Calculated properties

Formula, Space group, Method, Calculated direct band gap [eV], expt.
alpha-cesium chloride, -, SCAN, 5.914, band gap = 8.3 eV
Tl2TiF6, P-3m1, HSE03, 4.673, -